DFT results

BEEF-vdW run on Fe(OH)2F (C2) finished: largest atomic moment = 3.77 μB, magnetisation = 0.00 T, lead of parallel spins over the best other order = -262 meV per magnetic atom
G0W0 from r²SCAN, before the exciton run on LuRhO3 (Pnma) finished: theoretical band gap by G0W0, before the exciton = 2.32 eV
r²SCAN run on Rb2HfF6 (C2/c) finished: net moment = 0.00 μB per atom
HSE06 run on alpha-NaS finished: theoretical least direct gap = 2.88 eV, density = 2.02 g/cm³, energy above competing phases = -15 meV/atom [observed: density = 2.01 g/cm³ (α, Na2O2 type)]
r²SCAN run on KLaNbMoO6 (C2/c) finished: energy of formation = -2.81 eV per atom
r²SCAN run on ZnCl2 (Fd-3m) finished: volume = 21.5 Å³ per atom [observed: ZnCl2 (P21/c): volume = 25.10 Å³/atom (diffraction)]
r²SCAN+rVV10 run on RaThBr6 (Pc) finished: volume = 39.6 Å³ per atom
r²SCAN run on VNiPt (Imm2) finished: bulk modulus = 255 GPa